Computed values

## Al3 O6 V1 in R3
DFT-PBE results
largest spin moment on one atom: 1.826 μB

## C1 In2 S1(112̄0) slab in P3m1, 7.6 Å thick
rSCAN results
electron affinity: 4.4 eV

## rutile SnO₂
DFT (r2SCAN) results
volume: 12 Å³ per atom
observed: volume = 11.92 Å³/atom (diffraction)

## Bi8 K1 Rb3 in P4̄m2
DFT-PBE results
density of states within about 0.4 eV of the Fermi level: 0.563 states/eV per atom
energy of mixing from KBi2 and RbBi2 in the Fd-3m structure: -0.137 meV/atom

## Pb3Cd2S3Te2 in R3m
DFT-PBEsol results
calculated smallest direct gap: 0.782 eV

## As1 Cu1 Si1 Zr1(100) slab in P4/nmm, 7.3 Å thick
PET-OMat-S (machine-learned potential) results
surface energy: 1.5 J/m²

## Al2 Ga1 In1 O6 in R3
DFT (r2SCAN) results
energy of mixing from InAl3O6 and InGa3O6 in the R3 structure: 11.35 meV/atom

## CdI2-type FeBr₂, 2D slab, 3-layer
DFT (LDA) results
work function: 5.1 eV

## Cd3 O4 Zn1 in Pm3̄m
DFT-PBE results
density: 7.479 g/cm³
mean distance to the nearest neighbour: 2.348 Å
lattice constant a: 4.697 Å
mean distance from Cd to its 6 nearest neighbours: 2.348 Å
mean distance from Zn to its 6 nearest neighbours: 2.348 Å

## W2MoS5Se, sheet
DFT (r2SCAN) results
remark: doubtful
ionization energy: 6.0 eV

## D03 Fe₃Ga(110) slab, 6.0 Å thick
DFT-PBEsol results
surface energy: 2.2 J/m²

## TaMoN2 in P63/mmc
PET-OMat-S (machine-learned potential) results
bulk modulus: 356 GPa

## wurtzite CdS(101̄0) slab, 14.3 Å thick
hybrid DFT (HSE06) results
ionization energy: 6.5 eV
observed: CdS (P63mc): ionisation energy = 7.26 eV (photoemission)

## Ag1 Cu1 In1 Sn1(112̄0) slab in P3m1, 6.4 Å thick
revPBE results
remark: doubtful: it includes the strain energy of another functional's geometry
surface energy: 0.4 J/m²

## Cs2 F6 Si1 in Fm3̄m, neutral vacancy on the cesium sublattice, supercell of 36 atoms
DFT (r2SCAN) results
mean outward shift of the defect site's first shell of neighbours: 0.081 Å
largest shift of a host atom: 0.088 Å

## Al1 Mg1 Sc2(110) slab in Fm3̄m, 4.9 Å thick
DFT-PBE results
calculated band gap: 0.0 eV

## Ga5 In1 N6 in P31m
HSE06@PBE results
calculated band gap: 2.6 eV

## C1 N1 Ti2 in I4₁/amd
DFT (r2SCAN) results
density of states within about 0.4 eV of the Fermi level: 0.294 states/eV per atom

## Al2 As3 In2 P1 in Pm
RPBE results
volume: 26 Å³ per atom

## C2 Ta1 Ti1 in R3̄m
DFT-PBEsol results
density of states within about 0.2 eV of the Fermi level: 0.295 states/eV per atom
mean Fermi velocity: 6.799 10⁵ m/s

## C4 Ge3 Si7 in Imm2
DFT-PBE results
formation energy: 0.2 eV per atom

## Al1 Ga2 P3(112̄0) slab in P3m1, 3.8 Å thick
DFT (LDA) results
electron affinity: 4.0 eV

## Ga1 In3 Pt2 in P4̄m2, neutral native gallium interstitial, supercell of 24 atoms
AM05 results
density of states within about 0.4 eV of the Fermi level: 0.393 states/eV per atom

## S4 Sn1 V1 in C2/m
PBE+D3(BJ) results
magnetic moment: 0.1 μB per atom

## O2 Ti1 in Fd3̄m, fluorine substitutional on oxygen, 25% F doping
PBE+U results
remark: doubtful
net spin moment of the cell: 0.000 μB
largest spin moment on one atom: 0.000 μB

## Bi1 Sb1 Se3, 2D slab
DFT-PBE results
ionization energy: 5.6 eV

## ε-FeSi-type NiSi(001) slab, 9.0 Å thick
DFT-PBE results
work function: 4.7 eV
observed: NiSi (Pnma): work function = 4.82 eV

## Ge7 Si1 in P3m1, boron substitutional on germanium (site 5 of 7), on 1 of 28 sublattice sites
DFT-PBE results
remark: doubtful: it includes the strain energy of another functional's geometry
substitution energy: 1.0 eV

## In, (0001) slab, roughly 14 Å in thickness, outermost In sites occupied by Bi
DFT-PBE results
density of states within about 0.2 eV of the Fermi level: 0.614 states/eV per atom

## Bi2 Sb2 Se1 Te5 in Cm, 2D slab, 1-layer slab
r²SCAN+rVV10+SOC results
electron affinity: 4.8 eV

## Ba2 Bi3(010) slab in Immm, 3.9 Å thick
PET-OMat-S (machine-learned potential) results
surface energy: 0.4 J/m²

## Fe1 Se1 Te1 in Pmn2₁
DFT (r2SCAN) results
electron effective mass: 1.42 electron masses